GGA-PBEsol gives Al4 As3 Sb1 (Pmm2, no. 25) (remark: doubtful) an ε(0) of 12.3. GGA-PBEsol predicts that Ge3 N8 Si3 (C2, no. 5) has an ε(0) of 10.7. GGA-PBEsol predicts that ilmenite-type ZnSiO3 (R-3) has an ε(0) of 12.8. GGA-PBEsol predicts that Ca2 H6 Os1 (Fm-3m, no. 225) has an ε(0) of 11.3. r²SCAN predicts that Al2 As1 Ga2 P3 (Cm, no. 8) has an ε(0) of 10.8. GGA-PBEsol predicts that BaSr3F8 (Pm-3m) has an ε(0) of 7.5. GGA-PBE predicts that Al1 B3 N4 (P-43m, no. 215) has an ε(0) of 8.8. GGA-PBEsol predicts that Ca1 Se2 Te2 Y2 (P2/m, no. 10) (remark: doubtful) has an ε(0) of 16.2. GGA-PBEsol gives B2PN (Cm) an ε(0) of 9.2. GGA-PBE predicts that Al4 As3 P1 (P-43m, no. 215) has an ε(0) of 11.3. GGA-PBE predicts that Li4Zn4AsP3 (P-43m) (remark: doubtful) has an ε(0) of 16.9. GGA-PBEsol gives C2 Ge1 Sn1 (Cm, no. 8) an ε(0) of 12.4. PBEsol+D3(BJ)-ATM predicts that aluminium nitride (F-43m, no. 216) has an ε(0) of 8.4. When AlN (F-43m) is measured, the static permittivity is 8.07 (film, from the ellipsometric dielectric function). r²SCAN gives SnSiGe2O8 (C2) an ε(0) of 5.4. GGA-PBEsol predicts that Ge1 Na2 O6 Te1 (R3, no. 146) has an ε(0) of 8.1. GGA-PBEsol gives alpha-lithium aluminium oxide (R-3m, no. 166) an ε(0) of 11.2.